Computed values

DFT-PBEsol run on AuAl (P21/m, monoclinic) finished: ρ = 11.02 g cm⁻³, decomposition energy (negative if stable) = -15 meV per atom, electronic density of states at the Fermi level N(EF) = 0.23 per eV per atom [measured: density 11 g/cm³ (distorted MnP (B31) type, X-ray density, Guinier X-ray diffraction)]
r2SCAN+U run on Fe2GeO4 (Fd-3m) finished: formation energy = -1.72 eV atom⁻¹
DFT (r2SCAN) run on Ca2OSe (P4/nmm, tetragonal) finished: volume per atom = 20.6 Å^3/atom
the RPA on the volume (on r2SCAN's orbitals) run on TlH3Br4 (R-3c, rhombohedral) finished: V_RPA = 25.31 Å^3/atom
DFT (r2SCAN) run on MgGa2O2 (P3m1, trigonal) finished: volume per atom = 12.4 Å^3/atom
hybrid DFT (HSE06) run on tetragonal LiBO2 finished: calculated Eg (direct) = 9.29 eV [measured: LiBO2 (P21/c): optical gap 7.56 eV (vacuum-UV transmission cutoff)]
DFT (r2SCAN) run on Mn3Fe2Ir2Ga (P-4m2, tetragonal) finished: ρ = 11.31 g cm⁻³, decomposition energy (negative if stable) = 50 meV per atom, E_coh = 4.80 eV atom⁻¹, electronic density of states at the Fermi level N(EF) = 0.63 per eV per atom
DFT (r2SCAN) run on LuFeSi2 (Cmcm, orthorhombic) finished: net spin moment = 0.00 μB per atom
DFT (r2SCAN) run on Y5Co22Al3 (Cmmm, orthorhombic) finished: B0 = 137 GPa
DFT (r2SCAN) run on Si3B4 (P-1, triclinic) finished: volume per atom = 12.8 Å^3/atom
r2SCAN+U run on Cu2FeRh3O7 (P-1, triclinic) finished: ρ = 6.57 g cm⁻³, decomposition energy (negative if stable) = 64 meV per atom
DFT (r2SCAN) run on CaP4 (P21/c, monoclinic) finished: volume per atom = 23.2 Å^3/atom
DFT (r2SCAN) run on Mn3RuC (P-4m2, tetragonal) finished: largest local moment = 2.80 Bohr magnetons, magnetic polarization J = 0.00 T, abs(P(EF)) = 0.00 %, E(lowest non-FM order) − E(FM) = -191.4 meV per magnetic atom
DFT (r2SCAN) run on MnPd7 (Fm-3m) finished: B0 = 175 GPa
DFT (r2SCAN) run on Li5Ni3N3 (P-62m, hexagonal) finished: formation energy = -0.41 eV atom⁻¹
r2SCAN+U run on Tl2NiGeO5 (P-1, triclinic) finished: formation energy = -1.28 eV atom⁻¹